Task: estimate the r²SCAN+D3(BJ) result for ZrSnS4 (C2/m, monoclinic) (keeping the ZrTiS4 lattice).
Answer: VRH shear modulus G 30.09 GPa, Young's modulus (Voigt–Reuss–Hill average) 77.35 GPa and Poisson's ratio (Hill) 0.285

Q: What does PBEsol+DMFT give for FeCoSi (P3m1, trigonal) (biaxially strained by +1% in the (11-20) plane)?
A: The largest local d moment surviving at long times in the paramagnet is 2.353 μB and the max. d-shell μ_inst is 2.600 μB.

Q: What does PBEsol give for Mn8V3CrIr4 (Pm-3m, cubic) (remark: doubtful)?
A: The density of states within about 0.4 eV of the Fermi energy is 0.752 states/eV per atom, the spin polarization P close to the Fermi level is 53.76 % and the max. atomic spin moment m_s is 2.723 μB.

Task: estimate the evGW@r²SCAN result for sodium tetrathioarsenate (I-42m, tetragonal) (keeping the Ag3AsS4 lattice).
Answer: calculated electronic band gap 5.4 eV

Task: estimate the EAM (force field) result for Zr6W (R-3, rhombohedral).
Answer: atomic volume 22 Å³/atom

Task: estimate the BEEF-vdW result for InGa7Te2Se6 (P3m1, trigonal) (P = 6 GPa).
Answer: atomic volume 24 Å³/atom

Task: estimate the PET-OMat-S (machine-learned potential) result for potassium tantalum oxide (Pm-3m, cubic).
Answer: VRH shear modulus G 120.9 GPa, Young's modulus (Voigt–Reuss–Hill average) 297.7 GPa, c11 407.8 GPa, c12 72.94 GPa, c44 97.03 GPa and Poisson's ratio (Hill) 0.231
When it is measured, the shear modulus is 124 GPa, the Young's modulus is 316 GPa, the C11 is 431 GPa (cubic, single crystal, 298 K), the C12 is 102.7 GPa (cubic perovskite, single crystal, Brillouin scattering), the C44 is 99 GPa (cubic perovskite, single crystal, Brillouin scattering) and the Poisson's ratio is 0.27.

Task: estimate the PBEsol result for TiNb3CN3 (P3m1, trigonal) (-1.2% uniaxial deformation along [11-20]).
Answer: density of states within about 0.2 eV of the Fermi energy 0.415 states/eV per atom, elastic strain energy 1.547 meV atom⁻¹ and σ_uniaxial (tensile > 0) -3.842 GPa

Task: estimate the PBEsol result for RbBrF2 (R-3m, rhombohedral).
Answer: lowest Γ-point phonon frequency excluding acoustic modes (imaginary reported as negative) 65.75 cm-1

Q: What does PBEsol give for FeCoAl2 (P4/mmm, tetragonal) (P4/mmm atomic arrangement with 67% mixed pairs)?
A: The calculated electronic band gap is 0.0 eV.

Task: estimate the PBEsol result for HfNi7 (P-6m2, hexagonal).
Answer: polycrystalline transverse sound velocity 2.597 km s⁻¹ and Debye temperature from elastic constants 385.4 K

Q: What does PBEsol+DMFT give for manganese ditelluride (R-3m, rhombohedral) (biaxially strained by -1.6% in the (0001) plane)?
A: The largest local d moment surviving at long times in the paramagnet is 3.003 μB and the max. d-shell μ_inst is 3.257 μB.

Task: estimate the r²SCAN result for Ag2AuAl (P4/mmm, tetragonal).
Answer: bulk modulus B_0 118 GPa

Q: What does DD-r²SCANH give for C7H10Se5 (P1, triclinic)?
A: The calculated smallest direct gap is 3.419 eV.

Task: estimate the PBEsol+DMFT result for TiNiCo6 (I4/mmm, tetragonal).
Answer: calculated electronic band gap 0.0 eV

Q: What does r²SCAN give for Cu2SnTe3 (Cm, monoclinic) (Cm ordering)?
A: The atomic volume is 29 Å³/atom.

Task: estimate the PBEsol result for Ta3Pt2Ni (P21/m).
Answer: mass per unit volume 17.25 g/cm^3, avg. NN distance r_NN 2.590 angstrom, lattice parameter a 5.234 angstrom, length of lattice vector b 4.191 angstrom, cell length c 8.732 angstrom and angle β between the conventional lattice vectors a and c 94.31 degrees

Task: estimate the MEAM (force field) result for Pd7Al3 (C2/m, monoclinic) (biaxially strained by -0.8% in the (010) plane).
Answer: atomic volume 14 Å³/atom

Task: estimate the LDA result for ScGeSbSe4 (R3m, rhombohedral).
Answer: density of states within about 0.2 eV of the Fermi energy 0.089 states/eV per atom

Task: estimate the HLE17 result for carbon dioxide (Pbcn, orthorhombic) (P = 2 GPa) (remark: doubtful).
Answer: harmonic mean of the directional hole effective masses 3.334 m_e

Task: estimate the vdW-DF2 result for ScGa3Al3Sb7 (R3m, rhombohedral).
Answer: calculated electronic band gap 0.3 eV

Q: What does HSE06 give for IrAlO4 (Pmmm) (Pmmm order with 0% unlike pairs)?
A: The density of states within about 0.4 eV of the Fermi energy is 0.181 states/eV per atom, the spin polarization P close to the Fermi level is 31.74 % and the max. atomic spin moment m_s is 0.619 μB.

Q: What does r²SCAN give for In3Ga3PAs5 (R3, rhombohedral) (+1% [0001] uniaxial strain, lateral dimensions fixed) (remark: doubtful: the gap is so narrow that the bands may be crossed or inverted)?
A: The calculated smallest direct gap is 0.074 eV.

Q: What does RPA@PBEsol give for AlB2-type CrB2 (P6/mmm) (remark: doubtful: it includes the strain energy of another functional's geometry)?
A: The E_f is -0.3 eV per atom.
Experimentally, it has a formation enthalpy of -30 kcal/mol (hexagonal).